Calculated properties

* Fe1 Ru1 Sc1 Ti1 [F-43m, cubic]: DFT-r2SCAN (remark: doubtful) volume 14.9 Å³/atom
* Ag1 Ba1 S2 Sc1 Se1 [Cmcm, orthorhombic]: optB88-vdW effective mass of electrons 0.96 m_0
* Nb1 Ni2 Si2 [I4/mmm, tetragonal]: DFT-PBEsol near-Fermi-level density of states (DOS, window half-width ≈ 0.2 eV) 0.600 states/eV per atom, VRH shear modulus G 87.18 GPa, E_Hill 229.6 GPa, elastic modulus C11 284.4 GPa, elastic modulus C12 165.1 GPa, elastic modulus C13 163.8 GPa
* ZrAuGa2 [P4/mmm]: LAK heat of formation -0.49 eV atom⁻¹
* Pt3SSe3Te2 [P3m1]: rev-vdW-DF2 volume 22.7 Å³/atom
* Au1 Nb1 Ti1 [P4/nmm, tetragonal]: SevenNet-l3i5 (machine-learned potential) volume 17.6 Å³/atom
* ordered ZrSe0.5S0.5 [Imma, orthorhombic]: BEEF-vdW near-Fermi-level density of states (DOS, window half-width ≈ 0.2 eV) 0.742 states/eV per atom
* Al2 Ga2 S5 Se1 [C2, monoclinic]: M06 theoretical band-gap energy 2.79 eV
* Al3 As1 P2 [P-4m2, tetragonal], at 4 GPa: DFT-PBEsol (remark: without LO-TO splitting) highest optical phonon frequency at Γ 482 cm-1
* B1 Ga3 P4 [R3m, rhombohedral], +2% uniaxial strain along [0001]: DFT-r2SCAN strain energy Es 4.714 meV/atom, uniaxial stress (+ tensile, − compressive) 4.154 GPa
* Br8 Ca1 Ra2 Sr1 [C2/m, monoclinic]: DFT-r2SCAN ⟨ε∞⟩ 3.110, mean long-wavelength refractive index 1.764
* Ca1 La1 Ru2 Sn2 [P4mm, tetragonal]: rev-vdW-DF2 frequency of the lowest Γ-point optical mode (negative values denote imaginary frequencies) 76.73 cm-1
* Cu2 Mg1 Te2 [R-3m, rhombohedral]: PET-OMAD-S (machine-learned potential) frequency of the lowest Γ-point optical mode (negative values denote imaginary frequencies) 36.01 cm-1
* InGa3P2Sb2 [P3m1]: DFT-PBEsol (remark: without LO-TO splitting) highest optical phonon frequency at Γ 343 cm-1
* Hf1 O2 [P42/nmc, tetragonal], +1.8% shear strain between [001] and [110]: DFT-PBEsol (remark: without LO-TO splitting) highest optical phonon frequency at Γ 665 cm-1 [experiment: unstrained Hf1 O2 (P21/c): highest zone-centre phonon 773 cm⁻¹ (Raman scattering)]
* Bi2 Ca1 O6 Ti1 [R3, rhombohedral], at 6 GPa: DFT-HSE06 theoretical band-gap energy 3.99 eV
* In1 Sb3 Se1 Te5 [R3m, rhombohedral]: HSE06+D3(BJ) theoretical smallest direct gap 0.492 eV
* Ca1 F6 Ti1 [Fm-3m, cubic], +2% uniaxial strain along [110]: DFT-PBEsol (remark: without LO-TO splitting) highest optical phonon frequency at Γ 639 cm-1
* As6 Ga5 In1 [Pmm2, orthorhombic]: DFT-HSE06 theoretical band-gap energy 1.08 eV
* S4 Se2 Ti3 [C2/m, monoclinic]: r²SCAN+D3(BJ) a-axis length 5.970 Å, unit-cell parameter b 10.34 Å, lattice parameter c 5.854 Å, mass per unit volume 3.951 g/cm3, mean NN distance 2.436 Å, conventional-cell β 90.69 deg
* NaAlSnTe4 [I-4]: SCAN heat of formation -0.48 eV atom⁻¹
* Se4 Sn1 Zr1 [P-1, triclinic]: rVV10 near-Fermi-level density of states (DOS, window half-width ≈ 0.4 eV) 0.383 states/eV per atom
* Ga3Al3Sb4As2 [P3m1]: DFT-HSE06 theoretical band-gap energy 0.96 eV
* Mg7 S3 Se1 Te3 [R3m, rhombohedral]: r²SCAN0+SOC theoretical band-gap energy 2.86 eV
* O6 Sr2 Ti1 Zr1 [C2/m, monoclinic], +0.8% biaxial strain in the (001) plane: DFT-PBEsol frequency of the lowest Γ-point optical mode (negative values denote imaginary frequencies) 49.61 cm-1, ⟨ε∞⟩ 5.368, mean long-wavelength refractive index 2.317
* Hf1 Nb1 Ru1 Zn1 [I4/mmm, tetragonal], +2.25% shear strain between [001] and [110]: DFT-PBEsol theoretical band-gap energy 0.00 eV
* ordered In0.5Al0.5N [R-3m, rhombohedral], at 3 GPa: DFT-PBEsol theoretical band-gap energy 2.04 eV [experiment: In0.5Al0.5N (alloy, wurtzite, P63mc): optical gap 2.56 eV (film, sputtered on sapphire, degenerate n-type 10^20-10^21 cm-3, Burstein-Moss shifted)]
* Ac1 Br1 Mg1 Si1 [R-3m, rhombohedral]: rVV10 volume 30.7 Å³/atom
* Al2 B1 N2 P1 [Imm2, orthorhombic], on the lattice of Ga2BN2P: HSE12s theoretical smallest direct gap 2.380 eV
* Cu1 Mg2 Sn1 [F-43m, cubic]: PET-MAD-S 1.6 (machine-learned potential) heat of formation 0.07 eV atom⁻¹
* L10 MnRh [P4/mmm]: HSE12 net spin moment 2.53 μB/atom
* Cd2 Sb4 Si1 Sn1 [I-42m, tetragonal]: SG4 volume 31.9 Å³/atom